[MACE-MPA-0 (machine-learned potential)] ordered Zr0.2Ti0.8N [No. 87], uniaxial [100] strain of -4.5%: energy difference ΔE with respect to the unstrained lattice = 29.21 meV/atom, uniaxial stress (tension positive) = -21.25 GPa
[DFT (LDA)] Ba2OS [R-3m], +2% biaxial strain in the (0001) plane: volume per atom = 26 Å^3/atom
[PET-OMat-S (machine-learned potential)] Fe3Co [No. 166], uniaxial [11-20] strain of -0.5%: volume per atom = 11 Å^3/atom
[DFT-r2SCAN] AsBi3 [No. 8]: DOS near E_F (about ±0.2 eV) = 0.228 states/eV per atom, avg. Fermi velocity v_F = 7.685 10⁵ m/s
[r2SCAN+D3(BJ)] bismuthinite (Bi2S3) [No. 62], biaxial ε_∥ = -1.2%, (001) plane: volume per atom = 25 Å^3/atom [experiment: unstrained Bi2S3 (Pnma): volume 25.36 Å³/atom (diffraction)]
[DFT-PBE] NiSnSe [P213], -2% biaxial strain in the (111) plane: unit cell dimension a = 6.066 Å, mass density = 7.637 g/cm³, average distance from each atom to its closest neighbor = 2.468 Å, shortest center-to-vertex distance in the Ni coordination polyhedron = 2.398 Å, first-shell Ni bond distance (max.) = 2.613 Å, strain along the (111) plane normal = 1.788 %
[SevenNet-l3i5 (machine-learned potential)] AgGaOS [No. 156], pressurized to 5 GPa: volume per atom = 16 Å^3/atom
[DFT-PBEsol] Cu2CdSnO4 [P-3m1] (remark: doubtful): net magnetic moment μ = 0.1 μB/atom
[DFT-PBEsol] Pb4SSe2Te [No. 8]: volume per atom = 29 Å^3/atom
[rev-vdW-DF2] Na2PtO2 [No. 71], uniaxial [001] strain of +1.5%: calculated energy band gap = 1.4 eV
[PBE+D3(BJ)] Li4SnSiAs4 [No. 38]: volume per atom = 20 Å^3/atom
[PBE+U] Mn3HgOF6 [No. 186]: unit cell dimension a = 7.522 Å, unit-cell edge length c = 5.800 Å